| compound | symmetry | case | functional | remark | result | measured |
|---|---|---|---|---|---|---|
| hcp strontium | - | - | LDA | - | density of states within about 0.2 eV of the Fermi energy 0.952 states/eV per atom; mean Fermi speed 2.199 10⁵ m/s | - |
| monoclinic Co2WMoO8 | P2, No. 3 | - | r²SCAN+rVV10 | doubtful: it includes the strain energy of another functional's geometry | ΔEf -1.97 eV atom⁻¹ | - |
| orthorhombic MgAl3 | Cmmm, No. 65 | -3% (001) biaxial strain | PBEsol | - | distance from Mg to its farthest first-shell neighbor 3.029 Å; strain along the (001) plane normal 2.509 % | - |
| orthorhombic CdAgCu | Imma, No. 74 | +2% (010) biaxial strain | PBEsol | - | cell volume per atom 16.6 Å³/atom | - |
| rhombohedral Co4SiGe3 | R3, No. 146 | +2% (0001) biaxial strain | PBE | - | strain energy Es 9.585 meV atom⁻¹; mean in-plane normal stress in the tension-positive convention 6.023 GPa | - |
| wurtzite SiGe | P6_3mc, No. 186 | -1.5% uniaxial strain parallel to [1-100] | LDA | - | strain energy Es 2.417 meV atom⁻¹; uniaxial stress (tension positive) -2.515 GPa | - |
| trigonal K3ClI2 | P-3m1, No. 164 | -2.4% (11-20) biaxial strain | r²SCAN | - | strain along the (11-20) plane normal 2.011 % | - |
| rhombohedral SnZnS2 | R3m, No. 160 | in the SnZnSe2 lattice | optB86b-vdW | - | harmonic mean of the directional hole effective masses 0.762 m_e | - |
| Cu3Au-type MnNi3 | - | -2% uniaxial strain parallel to [111] | MEAM (force field) | - | cell volume per atom 11.2 Å³/atom | unstrained MnNi3 (Pm-3m): volume 11.60 Å³/atom (diffraction) |
| monoclinic MgSnGe2N4 | Cm, No. 8 | - | PET-MAD-S 1.6 (machine-learned potential) | without LO-TO splitting | highest phonon wavenumber at q = 0 (without LO–TO splitting) 856 cm⁻¹ | - |
| LiMg14BiO16 | P4/mmm | -2% biaxial strain in the (001) plane | PBEsol | - | cell volume per atom 9.7 Å³/atom | - |
| monoclinic HfSSe | P2/m, No. 10 | -1% uniaxial strain parallel to [001] | PBE+D3(BJ) | - | distance from S to its farthest first-shell neighbor 2.543 Å; average Poisson strain 0.170 % | - |
| hexagonal SnReSe4 | P-6m2, No. 187 | - | rev-vdW-DF2 | - | cell volume per atom 23.0 Å³/atom | - |
| Ru2SiO | P-6m2 | - | MACE-MPA-0 (machine-learned potential) | - | minimum optical phonon frequency ω_min at the Γ point (imaginary modes negative) -76.10 cm⁻¹ | - |
| tetragonal Cu2In5 | I4/mmm, No. 139 | under 8 GPa | r²SCAN | - | cell volume per atom 18.9 Å³/atom | - |
| orthorhombic CdZnSSe | Pmm2, No. 25 | +2.25% (100) biaxial strain | Stillinger-Weber (force field) | - | strain energy Es 9.234 meV atom⁻¹; mean in-plane normal stress in the tension-positive convention 2.713 GPa | - |